{"compound": "ordered Mg0.25Cd0.75S", "space_group": "I-42m, tetragonal", "system": "(001) face", "method": "DFT-r2SCAN", "specific surface energy [J m-2]": 0.66}
{"compound": "SnAuMn", "space_group": "F-43m, cubic", "method": "DFT-r2SCAN", "volume per atom [Å³/atom]": 21.3}
{"compound": "Cu15O20As2", "space_group": "P1, triclinic", "method": "DFT-r2SCAN", "formation energy from the elements [eV atom⁻¹]": -0.82}
{"compound": "PtS", "space_group": "R-3c", "method": "DFT-HSE06", "volume per atom [Å³/atom]": 22.6, "measured": "PtS (P42/mmc): volume = 18.36 Å³/atom (diffraction)"}
{"compound": "SiP2N4S", "space_group": "P2_1, monoclinic", "method": "r2SCAN+rVV10", "formation energy from the elements [eV atom⁻¹]": -0.53}
{"compound": "TaRu7", "space_group": "P-6m2", "method": "DFT-r2SCAN", "density [g/cm3]": 13.16, "decomposition energy ΔEd (compound minus competing phases) [meV atom⁻¹]": 39, "cohesive energy per atom [eV atom⁻¹]": 6.60, "DOS(EF) [per eV per atom]": 1.02}
{"compound": "Ca2AgP2O8", "space_group": "P-1, triclinic", "method": "DFT-r2SCAN", "calculated bandgap energy [eV]": 0.75}
{"compound": "YGeO3", "space_group": "P2_1/m, monoclinic", "system": "no spin", "method": "DFT-r2SCAN", "calculated bandgap energy [eV]": 4.50}
{"compound": "CrB-type niobium monoboride", "system": "no spin", "method": "DFT-r2SCAN", "volume per atom [Å³/atom]": 11.4, "measured": "NbB (Cmcm): volume = 11.39 Å³/atom (diffraction)"}
{"compound": "GaHgF5", "space_group": "C2/c, monoclinic", "method": "r2SCAN+rVV10", "density [g/cm3]": 6.49, "decomposition energy ΔEd (compound minus competing phases) [meV atom⁻¹]": 41, "cohesive energy per atom [eV atom⁻¹]": 3.53}
{"compound": "MgAgIn3Bi4", "space_group": "P-43m", "system": "(110) surface", "method": "r2SCAN+rVV10", "specific surface energy [J m-2]": 0.42}
{"compound": "VScAsSe2", "space_group": "R-3m, rhombohedral", "method": "r2SCAN+rVV10", "largest atomic magnetic moment [μ_B]": 2.12, "saturation magnetization [T]": 0.00, "Fermi-level spin polarization magnitude [%]": 0.00, "energy by which FM order is favored over the best competing order [meV per magnetic atom]": -58}
{"compound": "C15 Cr2Hf", "method": "r2SCAN+rVV10", "formation energy from the elements [eV atom⁻¹]": 0.08}
{"compound": "CsRbSc6In6(NO2)2F40", "space_group": "Pm", "method": "DFT-r2SCAN", "G-modulus [GPa]": 29, "Young's modulus [GPa]": 72}
{"compound": "Co3Ga4", "space_group": "P4/mmm", "method": "DFT-r2SCAN", "net spin moment [μB per atom]": 0.00}
{"compound": "LaCr3As3", "space_group": "Pnma", "method": "r2SCAN+rVV10", "volume per atom [Å³/atom]": 19.6}
{"compound": "Cs2KOsO6", "space_group": "Pmn21", "method": "DFT-r2SCAN", "remark": "the magnetic order is undecided", "largest atomic magnetic moment [μ_B]": 0.79, "saturation magnetization [T]": 0.06, "energy by which FM order is favored over the best competing order [meV per magnetic atom]": 0.0}
{"compound": "Y2La3Si5", "space_group": "C2/m, monoclinic", "method": "DFT-r2SCAN", "remark": "the magnetic order is undecided", "net spin moment [μB per atom]": 0.00}
{"compound": "AuBO3", "space_group": "C2", "system": "no spin", "method": "DFT-r2SCAN", "formation energy from the elements [eV atom⁻¹]": -1.16}
{"compound": "NaAsSe2", "space_group": "Pc, monoclinic", "method": "r2SCAN+rVV10", "G-modulus [GPa]": 9, "Young's modulus [GPa]": 24}
{"compound": "Sc3Si2", "space_group": "P4/mbm", "method": "DFT-r2SCAN", "volume per atom [Å³/atom]": 19.4}
{"compound": "RuTi4Ge", "space_group": "P-3m1, trigonal", "method": "DFT-r2SCAN", "remark": "the magnetic order is undecided", "largest atomic magnetic moment [μ_B]": 1.22, "saturation magnetization [T]": 0.07, "Fermi-level spin polarization magnitude [%]": 12, "energy by which FM order is favored over the best competing order [meV per magnetic atom]": -4}
{"compound": "VTi4CaSr4N10", "space_group": "P2_1/m, monoclinic", "method": "DFT-r2SCAN", "density [g/cm3]": 4.54, "decomposition energy ΔEd (compound minus competing phases) [meV atom⁻¹]": 38, "cohesive energy per atom [eV atom⁻¹]": 5.57, "DOS(EF) [per eV per atom]": 0.09}
{"compound": "VTe4", "space_group": "P4/mcc, tetragonal", "system": "(112) face", "method": "r2SCAN+rVV10", "specific surface energy [J m-2]": 0.35}